Calculations on Au1 Bi1 Cd2 Sn1 (space group P3m1) with MACE-MPA-0 (machine-learned potential) yield a volume of 27 Å³/atom.

Calculations on Ge1 O4 Si1 (space group I-4) with HSE06 hybrid DFT yield a volume of 16 Å³/atom.

Calculations on C5FeS5 (space group C2/c) (at 6 GPa) with r2SCAN+rVV10 yield a volume of 17 Å³/atom.

Calculations on cubic Hf₃N₄ (space group I-43d) (under biaxial strain of -1.5% in the (110) plane) with r2SCAN meta-GGA yield a volume of 11 Å³/atom. As measured, unstrained Hf3N4 (I-43d) has a volume of 10.75 Å³/atom (diffraction).

Calculations on Y2Sc2BiSe3 (space group Cmmm) with vdW-DF-cx yield a volume of 24 Å³/atom.

With DFT (PBEsol), we obtain for Co3 Nb4 Ni3 Ti2 (space group Pm) a volume of 13 Å³/atom.

With PET-OMat-S (machine-learned potential), we obtain for Ru3 Ti5 (space group P4/mmm) (under biaxial strain of +0.8% in the (100) plane) a volume of 15 Å³/atom.

Calculations on Ag4 In3 Ni1 (space group P2/m) (under biaxial strain of +3% in the (100) plane) with DFT (PBEsol) yield a volume of 18 Å³/atom.

Calculations on W (space group Im-3m) (-1% uniaxial strain along [110]) with MACE-MPA-0 (machine-learned potential) yield a volume of 16 Å³/atom. In experiments on unstrained W (Im-3m), the volume is 15.85 Å³/atom (diffraction).

With r2SCAN+D3(BJ), we obtain for Nb2CO2 (space group R-3m) a volume of 12 Å³/atom.

Calculations on Ge1 Mg1 P2 (space group I-42d) (P = 3 GPa) with HSE06 hybrid DFT yield a volume of 21 Å³/atom.

Calculations on Mg2Zn3S2Se3 (space group Imm2) (+1% biaxial strain in the (010) plane) with DFT (PBEsol) yield a volume of 23 Å³/atom.

With HSE06 hybrid DFT, we obtain for pyrite-type GeN₂ a volume of 8 Å³/atom.

Calculations on Fe1 Ga1 O4 (space group I4₁md) with r2SCAN meta-GGA yield a volume of 9 Å³/atom.

Calculations on Mg3 S1 Se2 Te1 Zn1 (space group Amm2) with r2SCAN meta-GGA yield a volume of 26 Å³/atom.

With DFT (PBEsol), we obtain for SrCuMnGe2 (space group I-4m2) (+2% uniaxial strain along [001]) a volume of 19 Å³/atom.

With DFT (PBEsol), we obtain for B1 Ca1 N3 Sr2 (space group P4/mmm) a volume of 16 Å³/atom.

With SG4, we obtain for Ca1 Ir3 Rh1 Sr1 (space group R-3m) a volume of 18 Å³/atom.

With HISS, we obtain for Cr1 N4 Ti4 (space group I4/m) (under biaxial strain of +3.6% in the (001) plane) a volume of 11 Å³/atom.

With rigid-ion Morse (force field), we obtain for anticotunnite Li₂O a volume of 8 Å³/atom. Experiment gives Li2O (Fm-3m) a volume of 8.23 Å³/atom (diffraction).

With PET-OMAD-S (machine-learned potential), we obtain for D022 TaPd₃ (space group I4/mmm) (P = 20 GPa) a volume of 14 Å³/atom. In experiments on TaPd3 (I4/mmm) at ambient pressure, the volume is 15.01 Å³/atom (diffraction).

With vdW-DF3-opt2, we obtain for Au1 P1 Sr1 (space group P6₃/mmc) a volume of 23 Å³/atom.

With r2SCAN+rVV10, we obtain for C1 Te2 (space group P6₃/mmc) a volume of 21 Å³/atom.

With r2SCAN meta-GGA, we obtain for GaAlAs2 (space group Pmm2) a volume of 23 Å³/atom.

Calculations on Zr2TiVS8 (space group P-3m1) with DFT-LDA yield a volume of 19 Å³/atom.

Calculations on Sb2 Se2 Te1 (space group R-3m) (+2% uniaxial deformation along [0001]) with r2SCAN+D3(BJ) yield a volume of 29 Å³/atom. Measurements on unstrained Sb2 Se2 Te1 (R3m) find a volume of 28.79 Å³/atom (diffraction).

With r2SCAN meta-GGA, we obtain for Ba2IrHgN (space group P4/mmm) a volume of 26 Å³/atom.

With rSCAN, we obtain for Al2 Co1 Rh1 (space group Fm-3m) a volume of 12 Å³/atom.

Calculations on palladosilicide (Pd₂Si) (-1.5% uniaxial deformation along [11-20]) with DFT-LDA yield a volume of 14 Å³/atom. In the lab, unstrained Pd2Si (P-62m) shows a volume of 13.94 Å³/atom (diffraction).

With DFT (PBEsol), we obtain for CaSnS3 (space group Pm-3m) (at 12 GPa) a volume of 21 Å³/atom.

With DFT (PBEsol), we obtain for Cu2CdSnSe3Te (space group Cm) a volume of 25 Å³/atom.

With SevenNet-0+D3(BJ) (machine-learned potential), we obtain for stibnite Sb₂S₃ a volume of 23 Å³/atom. Measurements on it find a volume of 24.22 Å³/atom (128 K, diffraction).